{"compound": "cubic MnReV2", "space_group": "Fm-3m, no. 225", "method": "DFT-r2SCAN", "volume per atom [Å^3/atom]": 13.5}
{"compound": "cubic VMgCsO4", "space_group": "F-43m, no. 216", "method": "DFT-r2SCAN", "calculated density [g/cm³]": 3.10, "signed distance to the hull of all other phases (positive above) [meV per atom]": 19, "cohesive energy (E_coh) [eV per atom]": 5.31}
{"compound": "Ba3Re2O7", "space_group": "I4/mmm", "method": "r²SCAN+rVV10", "computed bandgap [eV]": 1.21}
{"compound": "tetragonal VBa3O5", "space_group": "I4/mcm, no. 140", "method": "DFT-r2SCAN", "remark": "the magnetic order is undecided", "largest site-resolved magnetic moment [μ_B]": 0.70, "μ_0M_s [T]": 0.00, "magnetic energy difference ΔE = E_other − EFM (lowest-energy other order) [meV per magnetic atom]": 0.0}
{"compound": "monoclinic BiBr", "space_group": "C2/m, no. 12", "method": "r²SCAN+D4", "calculated density [g/cm³]": 6.75, "signed distance to the hull of all other phases (positive above) [meV per atom]": 17}
{"compound": "monoclinic CuLaSe2", "space_group": "P2_1/c, no. 14", "method": "DFT-r2SCAN", "calculated density [g/cm³]": 6.40, "signed distance to the hull of all other phases (positive above) [meV per atom]": -17, "cohesive energy (E_coh) [eV per atom]": 4.76, "expt.": "density 6.65 g/cm³ (monoclinic, X-ray)"}
{"compound": "monoclinic TaLuO4", "space_group": "P2/c, no. 13", "method": "DFT-HSE06", "magnetic moment [μ_B/atom]": 0.00}
{"compound": "α-Bi2O3", "space_group": "P2_1/c, no. 14", "method": "r²SCAN+rVV10", "calculated density [g/cm³]": 9.52, "cohesive energy (E_coh) [eV per atom]": 4.07, "expt.": "density 9.37 g/cm³ (bismite), cohesive energy 1735.6 kJ/mol, or 3.5977 eV per atom (298 K, standard enthalpy of atomisation)"}
{"compound": "monoclinic LaNCl", "space_group": "C2/m, no. 12", "method": "r²SCAN+rVV10", "magnetic moment [μ_B/atom]": 0.00}
{"compound": "orthorhombic Ni2TmGe", "space_group": "Pnma, no. 62", "method": "DFT-r2SCAN", "volume per atom [Å^3/atom]": 15.2}
{"compound": "tetragonal SnMnBa", "space_group": "P4/nmm, no. 129", "method": "DFT-r2SCAN", "magnetic moment [μ_B/atom]": 0.00}
{"compound": "LiGaSi2O6", "space_group": "P21/c", "method": "DD-r²SCANH with spin-orbit coupling", "lowest direct band-to-band transition energy minus band gap in DD-r2SCANH [eV]": 0.00}
{"compound": "trigonal HfAl2Sr2BaO8", "space_group": "P-3, no. 147", "method": "DFT-HSE06", "computed minimum direct energy gap [eV]": 5.46, "calculated density [g/cm³]": 5.64, "signed distance to the hull of all other phases (positive above) [meV per atom]": 48}
{"compound": "LaMnAsSe", "space_group": "P4/nmm", "method": "DFT-r2SCAN", "volume per atom [Å^3/atom]": 27.8}
{"compound": "Nd3TmO6", "space_group": "P3m1", "method": "DFT-HSE06", "remark": "4f levels left out", "computed minimum direct energy gap [eV]": 5.75}
{"compound": "PuAsS", "space_group": "P4/nmm", "method": "DFT-r2SCAN", "largest site-resolved magnetic moment [μ_B]": 4.70, "μ_0M_s [T]": 0.00, "absolute spin polarisation at the Fermi level [%]": 0.0, "magnetic energy difference ΔE = E_other − EFM (lowest-energy other order) [meV per magnetic atom]": -15}
{"compound": "trigonal Ta2NiEuBa2O9", "space_group": "P3m1, no. 156", "method": "r²SCAN+U", "calculated density [g/cm³]": 8.25, "signed distance to the hull of all other phases (positive above) [meV per atom]": 35}
{"compound": "GdCl3", "space_group": "Cmcm", "method": "DFT-r2SCAN", "volume per atom [Å^3/atom]": 25.4, "expt.": "GdCl3 (P63/m): volume 24.09 Å³/atom (diffraction)"}
{"compound": "Zr2ReH6", "space_group": "I4/mmm", "method": "DFT-PBEsol", "magnetic moment [μ_B/atom]": 0.00}
{"compound": "monoclinic TiMgLu2O6", "space_group": "P2_1/c, no. 14", "method": "DFT-HSE06", "computed bandgap [eV]": 5.01}
{"compound": "tetragonal AcTlSe2", "space_group": "I4_1/amd, no. 141", "method": "r²SCANh", "magnetic moment [μ_B/atom]": 0.00}
{"compound": "tetragonal HgAgCsTe2", "space_group": "I-4m2, no. 119", "method": "r²SCAN+rVV10", "volume per atom [Å^3/atom]": 33.1}
{"compound": "monoclinic BiKF4", "space_group": "P2_1/m, no. 11", "method": "DFT-r2SCAN", "volume per atom [Å^3/atom]": 15.2}
{"compound": "tetragonal PdMnBaAs2", "space_group": "P4/nmm, no. 129", "method": "DFT-r2SCAN", "E_f [eV per atom]": -0.89}